{"formula": "antifluorite Li2Se", "sg": "Fm-3m", "xc": "PBEsol", "Hill-averaged shear modulus G_H [GPa]": 26.87, "E_VRH [GPa]": 64.30, "elastic modulus C11 [GPa]": 68.31, "elastic modulus C12 [GPa]": 18.85, "elastic modulus C44 [GPa]": 28.39, "highest Γ-point phonon frequency of the simulation cell [cm⁻¹]": 461.2}
{"formula": "WIrGe2", "sg": "Fm-3m, cubic", "xc": "PET-MAD-S 1.6 (machine-learned potential)", "Hill-averaged shear modulus G_H [GPa]": 57.79, "E_VRH [GPa]": 159.5, "elastic modulus C11 [GPa]": 346.1, "elastic modulus C12 [GPa]": 158.8, "elastic modulus C44 [GPa]": 41.40, "isotropic Poisson ratio (VRH)": 0.380}
{"formula": "La4Sb3P", "sg": "Pm-3m, cubic", "xc": "PBEsol", "Hill-averaged shear modulus G_H [GPa]": 33.78, "E_VRH [GPa]": 85.68, "highest Γ-point phonon frequency of the simulation cell [cm⁻¹]": 153.9, "energy of mixing ΔE_mix (reference states: LaP and LaSb, both in space group Fm-3m) [meV atom⁻¹]": 64.50, "isotropic Poisson ratio (VRH)": 0.268, "longitudinal acoustic velocity (polycrystalline average) [km s⁻¹]": 4.151}
{"formula": "WMoB", "sg": "P3m1, trigonal", "xc": "PET-OMat-S (machine-learned potential)", "Hill-averaged shear modulus G_H [GPa]": 123.8, "E_VRH [GPa]": 320.8, "elastic modulus C11 [GPa]": 428.2, "elastic modulus C12 [GPa]": 156.4, "elastic modulus C13 [GPa]": 183.4, "elastic modulus C33 [GPa]": 448.5}
{"formula": "AlB2-type YB2", "sg": "P6/mmm, hexagonal", "case": "pressurized to 12 GPa", "xc": "PET-OMAD-S (machine-learned potential)", "Hill-averaged shear modulus G_H [GPa]": 160.1, "E_VRH [GPa]": 377.2, "elastic modulus C11 [GPa]": 392.9, "elastic modulus C12 [GPa]": 84.10, "elastic modulus C13 [GPa]": 108.7, "elastic modulus C33 [GPa]": 369.8}
{"formula": "La4BiSb3", "sg": "Pm-3m, cubic", "xc": "PBEsol", "Hill-averaged shear modulus G_H [GPa]": 30.33, "E_VRH [GPa]": 77.15, "highest Γ-point phonon frequency of the simulation cell [cm⁻¹]": 133.8, "energy of mixing ΔE_mix (reference states: LaSb and LaBi, both in space group Fm-3m) [meV atom⁻¹]": 2.328, "isotropic Poisson ratio (VRH)": 0.272, "longitudinal acoustic velocity (polycrystalline average) [km s⁻¹]": 3.743}
{"formula": "TaTi3C4", "sg": "Pm-3m, cubic", "xc": "PET-OMAD-S (machine-learned potential)", "Hill-averaged shear modulus G_H [GPa]": 173.3, "E_VRH [GPa]": 425.1, "highest Γ-point phonon frequency of the simulation cell [cm⁻¹]": 663.7, "energy of mixing ΔE_mix (reference states: TaC and TiC, both in space group Fm-3m) [meV atom⁻¹]": -64.21, "isotropic Poisson ratio (VRH)": 0.227, "longitudinal acoustic velocity (polycrystalline average) [km s⁻¹]": 8.025}
{"formula": "NbAs2", "sg": "C2/m, monoclinic", "xc": "PBEsol", "Hill-averaged shear modulus G_H [GPa]": 97.57, "E_VRH [GPa]": 237.3, "isotropic Poisson ratio (VRH)": 0.216, "longitudinal acoustic velocity (polycrystalline average) [km s⁻¹]": 5.959, "S-wave velocity of the polycrystalline material [km s⁻¹]": 3.587, "Debye temperature from elastic constants [K]": 453.0}
{"formula": "WMoGe2Si2", "sg": "P4mm", "xc": "MACE-MPA-0 (machine-learned potential)", "Hill-averaged shear modulus G_H [GPa]": 149.4, "E_VRH [GPa]": 359.9, "elastic modulus C11 [GPa]": 391.2, "elastic modulus C12 [GPa]": 136.3, "elastic modulus C13 [GPa]": 94.75, "elastic modulus C33 [GPa]": 396.2}
{"formula": "perovskite-type Sc3InB", "xc": "PET-OMAD-S (machine-learned potential)", "Hill-averaged shear modulus G_H [GPa]": 47.11, "E_VRH [GPa]": 116.9, "elastic modulus C11 [GPa]": 156.9, "elastic modulus C12 [GPa]": 34.23, "elastic modulus C44 [GPa]": 39.45, "isotropic Poisson ratio (VRH)": 0.241}
{"formula": "AgGaTe2", "sg": "I-42d, tetragonal", "xc": "PET-OMAD-S (machine-learned potential)", "Hill-averaged shear modulus G_H [GPa]": 17.34, "E_VRH [GPa]": 46.23, "elastic modulus C11 [GPa]": 61.95, "elastic modulus C12 [GPa]": 39.60, "elastic modulus C13 [GPa]": 38.43, "elastic modulus C33 [GPa]": 57.90}
{"formula": "wurtzite GaN", "sg": "P63mc", "xc": "PET-MAD-S 1.6 (machine-learned potential)", "Hill-averaged shear modulus G_H [GPa]": 109.5, "E_VRH [GPa]": 275.1, "elastic modulus C11 [GPa]": 348.1, "elastic modulus C12 [GPa]": 126.2, "elastic modulus C13 [GPa]": 91.94, "elastic modulus C33 [GPa]": 381.6, "measured": "shear modulus 123 GPa (isotropic average of measured elastic constants), Young's modulus 295 GPa (nanoindentation), C11 374 GPa (wurtzite), C12 141 GPa (wurtzite, 300 K), C13 106 GPa (wurtzite, single crystal, bulk), C33 398 GPa (wurtzite)"}
{"formula": "zinc-blende BP", "sg": "F-43m", "case": "-1% uniaxial strain along [111]", "xc": "PBEsol", "Hill-averaged shear modulus G_H [GPa]": 165.1, "E_VRH [GPa]": 376.6, "total energy per atom referenced to zero strain [meV atom⁻¹]": 1.521, "uniaxial stress σ (positive in tension) [GPa]": -4.196, "isotropic Poisson ratio (VRH)": 0.140, "measured": "unstrained BP (F-43m): shear modulus 136 GPa, Young's modulus 324 GPa, Poisson's ratio 0.15 (polycrystal, derived from nanoindentation modulus and X-ray bulk modulus)"}
{"formula": "rock-salt NaF", "sg": "Fm-3m", "xc": "PBE", "Hill-averaged shear modulus G_H [GPa]": 30.09, "E_VRH [GPa]": 74.11, "elastic modulus C11 [GPa]": 93.92, "elastic modulus C12 [GPa]": 22.02, "elastic modulus C44 [GPa]": 26.72, "isotropic Poisson ratio (VRH)": 0.231, "measured": "shear modulus 31 GPa (cubic, polycrystal, 293 K), Young's modulus 76 GPa, C11 97 GPa (NaCl type, single crystal, 300 K), C12 24.2 GPa (cubic, single crystal, 298 K), C44 28.1 GPa (295 K), Poisson's ratio 0.24"}
{"formula": "KLaO2", "sg": "R-3m, rhombohedral", "xc": "PBEsol", "Hill-averaged shear modulus G_H [GPa]": 38.14, "E_VRH [GPa]": 97.15, "elastic modulus C11 [GPa]": 166.8, "elastic modulus C12 [GPa]": 59.36, "elastic modulus C13 [GPa]": 32.63}
{"formula": "RhIrAgCu", "sg": "P3m1, trigonal", "xc": "PET-MAD-S 1.6 (machine-learned potential)", "Hill-averaged shear modulus G_H [GPa]": 80.06, "E_VRH [GPa]": 208.1, "elastic modulus C11 [GPa]": 330.1, "elastic modulus C12 [GPa]": 124.4, "elastic modulus C13 [GPa]": 94.12, "elastic modulus C33 [GPa]": 282.0}
{"formula": "Mg8PbGe3", "sg": "Pm-3m, cubic", "xc": "PET-OMAD-S (machine-learned potential)", "Hill-averaged shear modulus G_H [GPa]": 32.13, "E_VRH [GPa]": 78.14, "highest Γ-point phonon frequency of the simulation cell [cm⁻¹]": 307.3, "energy of mixing ΔE_mix (reference states: Mg2Pb and Mg2Ge, both in space group Fm-3m) [meV atom⁻¹]": 16.46, "isotropic Poisson ratio (VRH)": 0.216, "longitudinal acoustic velocity (polycrystalline average) [km s⁻¹]": 4.841}
{"formula": "ZrPtSi", "sg": "Pnma, orthorhombic", "xc": "PBEsol", "Hill-averaged shear modulus G_H [GPa]": 110.5, "E_VRH [GPa]": 280.0, "isotropic Poisson ratio (VRH)": 0.267, "longitudinal acoustic velocity (polycrystalline average) [km s⁻¹]": 5.664, "S-wave velocity of the polycrystalline material [km s⁻¹]": 3.195, "Debye temperature from elastic constants [K]": 419.3}
{"formula": "LuVS4", "sg": "I41/amd", "xc": "PBEsol", "Hill-averaged shear modulus G_H [GPa]": 23.12, "E_VRH [GPa]": 61.98, "elastic modulus C11 [GPa]": 122.5, "elastic modulus C12 [GPa]": 20.59, "elastic modulus C13 [GPa]": 41.91}
{"formula": "TiMoGe2", "sg": "P4mm, tetragonal", "xc": "PET-MAD-S 1.6 (machine-learned potential)", "Hill-averaged shear modulus G_H [GPa]": 86.15, "E_VRH [GPa]": 215.5, "elastic modulus C11 [GPa]": 250.9, "elastic modulus C12 [GPa]": 73.39, "elastic modulus C13 [GPa]": 79.13, "elastic modulus C33 [GPa]": 346.7}
{"formula": "rock-salt PbSe", "sg": "Fm-3m, cubic", "xc": "PBEsol", "Hill-averaged shear modulus G_H [GPa]": 30.34, "E_VRH [GPa]": 76.65, "elastic modulus C11 [GPa]": 138.8, "elastic modulus C12 [GPa]": 11.54, "elastic modulus C44 [GPa]": 17.53, "measured": "shear modulus 25.3 GPa (300 K, from measured sound speeds, ultrasonic pulse-echo), Young's modulus 66.9 GPa (clausthalite), C11 123.7 GPa (rock salt, 298 K), C12 19 GPa (300 K), C44 15.91 GPa (298 K)"}
{"formula": "Al2PAs", "sg": "R-3m, rhombohedral", "xc": "GFN1-xTB (tight binding)", "Hill-averaged shear modulus G_H [GPa]": 35.59, "E_VRH [GPa]": 94.12, "elastic modulus C11 [GPa]": 136.7, "elastic modulus C12 [GPa]": 62.21, "elastic modulus C13 [GPa]": 69.60, "elastic modulus C33 [GPa]": 118.6}
{"formula": "GeSi2", "sg": "P3m1", "xc": "PBEsol", "Hill-averaged shear modulus G_H [GPa]": 59.12, "E_VRH [GPa]": 144.2, "elastic modulus C11 [GPa]": 172.7, "elastic modulus C12 [GPa]": 47.46, "elastic modulus C13 [GPa]": 37.34}
{"formula": "In3Sn", "sg": "I4/mmm, tetragonal", "xc": "PET-OMat-S (machine-learned potential)", "Hill-averaged shear modulus G_H [GPa]": 5.04, "E_VRH [GPa]": 14.47, "elastic modulus C11 [GPa]": 40.34, "elastic modulus C12 [GPa]": 37.58, "elastic modulus C13 [GPa]": 36.45, "elastic modulus C33 [GPa]": 41.88}
{"formula": "B1 CaSe", "xc": "PBEsol", "Hill-averaged shear modulus G_H [GPa]": 34.83, "E_VRH [GPa]": 85.47, "elastic modulus C11 [GPa]": 118.6, "elastic modulus C12 [GPa]": 18.94, "elastic modulus C44 [GPa]": 27.31}
{"formula": "NaLi2F3", "sg": "Immm, orthorhombic", "xc": "PET-MAD-S 1.6+D3(BJ) (machine-learned potential)", "Hill-averaged shear modulus G_H [GPa]": 41.41, "E_VRH [GPa]": 102.9, "highest Γ-point phonon frequency of the simulation cell [cm⁻¹]": 444.1, "isotropic Poisson ratio (VRH)": 0.242, "longitudinal acoustic velocity (polycrystalline average) [km s⁻¹]": 6.617, "S-wave velocity of the polycrystalline material [km s⁻¹]": 3.859}
{"formula": "CuAu-ordered Ga2PAs", "sg": "P-4m2", "case": "-1% biaxial strain in the (001) plane", "xc": "PBEsol", "Hill-averaged shear modulus G_H [GPa]": 48.15, "E_VRH [GPa]": 120.7, "elastic modulus C11 [GPa]": 156.6, "elastic modulus C12 [GPa]": 29.69, "elastic modulus C13 [GPa]": 57.50}
{"formula": "KMgSb", "sg": "P4/nmm, tetragonal", "xc": "PET-OMAD-S (machine-learned potential)", "Hill-averaged shear modulus G_H [GPa]": 14.50, "E_VRH [GPa]": 35.96, "elastic modulus C11 [GPa]": 50.96, "elastic modulus C12 [GPa]": 9.32, "elastic modulus C13 [GPa]": 13.26, "elastic modulus C33 [GPa]": 35.38}
{"formula": "alpha-GeTe", "xc": "PBEsol", "Hill-averaged shear modulus G_H [GPa]": 33.49, "E_VRH [GPa]": 80.22, "elastic modulus C11 [GPa]": 106.7, "elastic modulus C12 [GPa]": 18.85, "elastic modulus C13 [GPa]": 25.93, "measured": "shear modulus 20 GPa (resonant ultrasound spectroscopy at room temperature), Young's modulus 58.5 GPa (rhombohedral, ceramic, 300 K, derived from ultrasonic sound velocities)"}
{"formula": "rock-salt PbTe", "sg": "Fm-3m, cubic", "xc": "LDA", "Hill-averaged shear modulus G_H [GPa]": 29.37, "E_VRH [GPa]": 73.37, "elastic modulus C11 [GPa]": 137.5, "elastic modulus C12 [GPa]": 4.37, "elastic modulus C44 [GPa]": 15.74, "measured": "shear modulus 22 GPa (cubic, polycrystal, 293 K, isotropic average from single-crystal data), Young's modulus 56 GPa (cubic, 293 K, polycrystal average from single-crystal data), C11 105.3 GPa (single crystal, 300 K), C12 7.7 GPa (altaite, 298 K), C44 13 GPa (302 K, ultrasonic pulse-echo)"}
{"formula": "Mg3Sb2", "sg": "P-3m1, trigonal", "case": "pressurized to 3 GPa", "xc": "PET-OMAD-S (machine-learned potential)", "Hill-averaged shear modulus G_H [GPa]": 23.94, "E_VRH [GPa]": 62.95, "elastic modulus C11 [GPa]": 88.85, "elastic modulus C12 [GPa]": 49.15, "elastic modulus C13 [GPa]": 35.50, "elastic modulus C33 [GPa]": 91.60, "measured": "Mg3Sb2 (P-3m1) at ambient pressure: shear modulus 15.7 GPa (resonant ultrasound spectroscopy), Young's modulus 41 GPa (approximate value)"}
{"formula": "LiBGeSe4", "sg": "I-4, tetragonal", "xc": "PBEsol", "Hill-averaged shear modulus G_H [GPa]": 17.28, "E_VRH [GPa]": 44.54, "elastic modulus C11 [GPa]": 58.27, "elastic modulus C12 [GPa]": 12.70, "elastic modulus C13 [GPa]": 31.73}